DFT results

Task: estimate the PBE result for tetragonal BaCaO6Ti2 in P4/mmm, no. 123.
Answer: volume 12.4 A^3/atom

Q: What does PBEsol give for cubic Hf2LaNaO6 in Fm-3m, no. 225?
A: The volume is 13.3 A^3/atom.

Q: What does PBEsol give for trigonal Mn3Te4Zn in P-3m1, no. 164 (fixed CdMn3Te4 cell)?
A: The magnetic moment per atom is 1.52 μ_B/atom.

Q: What does PET-OMat-S (machine-learned potential) give for hexagonal RuSi2 in P6/mmm, no. 191?
A: The volume is 13.5 A^3/atom.

Q: What does PBE give for trigonal ordered CdSe0.5Te0.5 in P3m1, no. 156 (+2.25% biaxial (0001) strain at constant perpendicular cell length)?
A: The lowest zone-center optical phonon frequency (negative if imaginary) is 33.08 cm^-1.

Q: What does PBE give for monoclinic NiPt5Sn5 in P2_1/m, no. 11?
A: The cell length a is 6.457 Å, the lattice constant b is 4.081 Å, the unit-cell edge length c is 16.63 Å and the conventional unit cell angle β is 91.60 °.

Task: estimate the SevenNet-l3i5 (machine-learned potential) result for orthorhombic C3GeSnTi3 in Pmmm, no. 47.
Answer: lowest zone-center optical phonon frequency (negative if imaginary) -280.5 cm^-1

Task: estimate the r2SCAN result for Fe2IrPd in P4/mmm.
Answer: magnetic moment per atom 0.00 μ_B/atom

Q: What does PBE give for cubic AgAlCuNi in F-43m, no. 216 (remark: without LO-TO splitting)?
A: The ω_max(Γ) is 260 cm^-1.

Q: What does LDA give for monoclinic Cu3Mn2 in C2/m, no. 12 ((001)-plane biaxial strain: +2%)?
A: The DOS within ~0.2 eV of EF is 0.780 states/eV per atom, the spin polarization around the Fermi energy is -18.71 % and the maximum site-projected spin moment is 3.030 Bohr magnetons.

Q: What does r2SCAN+rVV10 give for cubic Hg3Zr in Pm-3m, no. 221?
A: The volume is 21.3 A^3/atom.
When it is measured, the volume is 20.79 Å³/atom (diffraction).

Task: estimate the PBE result for cubic LiPd7 in Fm-3m, no. 225.
Answer: formation energy from the elements -0.17 eV per atom

Q: What does optB88-vdW give for tetragonal Ge2Ti in I4/mmm, no. 139?
A: The formation energy from the elements is -0.18 eV per atom.

Task: estimate the SevenNet-l3i5 (machine-learned potential) result for cubic La2Mn2O7 in Fd-3m, no. 227.
Answer: Voigt–Reuss–Hill shear modulus 71.01 GPa, isotropic Young's modulus in the Voigt–Reuss–Hill (VRH) scheme 186.8 GPa, elastic stiffness c11 251.4 GPa, elastic stiffness c12 127.5 GPa, elastic stiffness c44 77.79 GPa and Poisson's ratio from the Hill-averaged bulk and shear moduli 0.316

Q: What does PET-MAD-S 1.6+D3(BJ) (machine-learned potential) give for rhombohedral InN2Y in R-3m, no. 166 (external pressure of 4.5 GPa)?
A: The volume is 13.0 A^3/atom.

Task: estimate the PBE result for tetragonal TiWZn6 in P4/mmm, no. 123 ((001)-plane biaxial strain: +2%).
Answer: computed energy gap 0.00 eV

Task: estimate the PBEsol result for tetragonal As2OSr4 in I4/mmm, no. 139 (uniaxial strain ε = +3% along [110]).
Answer: E(ε) − E(0) 5.748 meV per atom and σ (uniaxial, tension positive) 2.277 GPa

Q: What does PBE give for hexagonal O3ScY in P6_3/mmc, no. 194 ((0001)-plane biaxial strain: -1.5%)?
A: The E(ε) − E(0) is 5.955 meV per atom and the mean in-plane stress (negative in compression) is -4.549 GPa.

Q: What does r2SCAN+rVV10 give for cubic Co4TaW in F-43m, no. 216 (ferromagnetic order)?
A: The DOS within ~0.2 eV of EF is 0.903 states/eV per atom, the spin polarization around the Fermi energy is 2.67 % and the maximum site-projected spin moment is 1.642 Bohr magnetons.

Task: estimate the PET-MAD-S 1.6+D3(BJ) (machine-learned potential) result for hexagonal S2W in P6_3/mmc, no. 194 (+3% biaxial (0001) strain at constant perpendicular cell length).
Answer: E(ε) − E(0) 33.22 meV per atom and mean in-plane stress (negative in compression) 9.421 GPa

Q: What does PBE give for orthorhombic As2CrMn in Pmc2_1, no. 26?
A: The magnetic moment per atom is 0.77 μ_B/atom.

Q: What does PBE give for Pt3NiGe2Si2 in Pm?
A: The DOS within ~0.2 eV of EF is 0.299 states/eV per atom.

Task: estimate the PBE result for γ-N3Nb4.
Answer: cell length a 4.400 Å, unit-cell edge length c 8.651 Å, mass per unit volume 8.203 g/cm^3, avg. NN distance rNN 2.178 Å, shortest N–X distance (X in the first shell) 2.163 Å and first-shell N bond distance (max.) 2.200 Å
In the lab, N3Nb4 (I4/mmm) shows a = 4.386, c = 8.683 Å (γ). In the lab, NbN0.75 (alloy, tetragonal, I4/mmm) shows a density of 8.32 g/cm³ (300 K, 42.9 at.% N).

Q: What does PET-OMat-S (machine-learned potential) give for tetragonal AlNaSi in P4/nmm, no. 129?
A: The lowest zone-center optical phonon frequency (negative if imaginary) is 116.2 cm^-1.

Q: What does LDA give for cubic ordered AcZn0.5Hg0.5 in Fm-3m, no. 225?
A: The lowest zone-center optical phonon frequency (negative if imaginary) is 67.36 cm^-1.

Task: estimate the PBE+D3(BJ) result for HgAgBrI in P3m1 (remark: doubtful).
Answer: DOS within ~0.4 eV of EF 0.516 states/eV per atom

Task: estimate the LDA result for rhombohedral C3SiSn in R3m, no. 160 (external pressure of 4 GPa).
Answer: cell length a 3.166 Å, unit-cell edge length c 38.96 Å, mass per unit volume 5.386 g/cm^3, avg. NN distance rNN 1.839 Å, shortest Si–X distance (X in the first shell) 1.818 Å and first-shell Si bond distance (max.) 1.935 Å

Task: estimate the SevenNet-l3i5 (machine-learned potential) result for In5AlSb2As4 in Pmm2.
Answer: bulk modulus B0 47 GPa

Q: What does PBE give for cubic Ag2MnSn in Fm-3m, no. 225?
A: The DOS within ~0.2 eV of EF is 0.345 states/eV per atom, the mean Fermi speed is 6.947 10⁵ m/s, the spin polarization around the Fermi energy is -34.95 %, the elastic stiffness c11 is 70.63 GPa, the elastic stiffness c12 is 81.80 GPa and the elastic stiffness c44 is 39.09 GPa.

Q: What does PBE+D3(BJ) give for trigonal AlGdO3 in P3m1, no. 156?
A: The magnetic moment per atom is 1.40 μ_B/atom.

Q: What does Stillinger-Weber (force field) give for orthorhombic Cd3Se2Te2Zn in Cmm2, no. 35 (uniaxial strain ε = +1.5% along [010])?
A: The volume is 29.5 A^3/atom.

Q: What does PBEsol give for Al2O3 in R-3 (+1.6% biaxial strain in the (0001) plane)?
A: The out-of-plane strain normal to (0001) is -0.723 %.